First-principles data

When a Pb-on-Ge substitution in Cs2GeSb2 (C2/c) (site fraction 1/6) is calculated with mTASK, the calculated widest band gap in the vicinity of the Fermi level is 1.045 eV and the calculated E_gap (HOMO-LUMO) is 1.045 eV. When KIBr2 (R-3m) is calculated with PBEsol, the calculated widest band gap in the vicinity of the Fermi level is 1.806 eV and the calculated E_gap (HOMO-LUMO) is 1.806 eV. When CaMg2N2 (P-3m1) is calculated with r2SCAN, the a-axis lattice constant is 3.530 angstrom and the c is 6.059 angstrom. Experiment gives it a = 3.54, c = 6.091 Å. We ran r²SCAN+D3(BJ)-ATM on Ti2Ru (Cmcm) and found that its volume is 15 Å^3/atom. We ran PBEsol on a neutral vacancy on the Fe sublattice in FeNi2 (P-3m1) (supercell of 27 atoms) and found that its N(E) within ~0.4 eV of EF is 1.153 states/eV per atom, its spin polarization near the Fermi level is -42.05 %, its net spin magnetization integrated over the cell is 31.89 μ_B and its largest atomic spin magnetic moment is 2.599 μ_B. When a (010)-oriented surface of BaCaZn (C2/m) (d_slab = 4.4 Å) is calculated with r²SCAN+SOC, the N(E) within ~0.2 eV of EF is 1.365 states/eV per atom. When a Sb-on-Nb substitution (site 2 of 2) in SnNb2MoS8 (P3m1) (site fraction 1/6) is calculated with r²SCAN+D3(BJ), the N(E) within ~0.4 eV of EF is 0.247 states/eV per atom, the spin polarization near the Fermi level is -18.54 % and the largest atomic spin magnetic moment is 0.458 μ_B. When the (010) surface of Tb2Mo3Si4 (P21/c) (6.8 Å film) is calculated with PBEsol, the magnetic moment per atom is 1.3 μ_B/atom. When the (110) surface of Sc2TiZn3 (P4/mmm) (6.9 Å film) is calculated with HSE06, the work function Φ is 4.0 eV. When a (10-10)-oriented surface of Ti3Co2Cu3 (P-62m) (d_slab = 5.6 Å) is calculated with PBEsol, the calculated Eg is 0.0 eV. We ran r²SCAN+D3(BJ) on a Ca-on-In substitution (site 1 of 2) in gamma-InSe (site fraction 1/14) and found that its a-axis lattice constant is 4.037 angstrom, its avg. dopant–NN distance (4 neighbors) is 2.884 angstrom and its ΔV_atom/V_atom is 0.302 %. When the neutral Bi self-interstitial in CaLa2Bi9 (P4/mmm) (24-atom cell, chemical potentials of the pure elements) is calculated with r2SCAN, the ΔEf is 1.4 eV.